1. Ca3GeO5 (P-43m): DFT (r2SCAN) theoretical direct gap Eg,dir 3.226 eV
2. In5P4Sb (Imm2, no. 44), ε_biax = -2.4% in the (100) plane: HISS+SOC theoretical direct gap Eg,dir 1.338 eV, strain energy Es 13.79 meV per atom, avg. in-plane stress (+ = tension) -3.480 GPa
3. γ-GaSe (R3m): HSE06+D3 theoretical direct gap Eg,dir 1.904 eV; vs experiment: band gap = 2.01 eV (295 K, photoluminescence peak)
4. SrAl2Te4 (P4/nbm, no. 125), ε_biax = -3% in the (110) plane: MN15-L theoretical direct gap Eg,dir 1.757 eV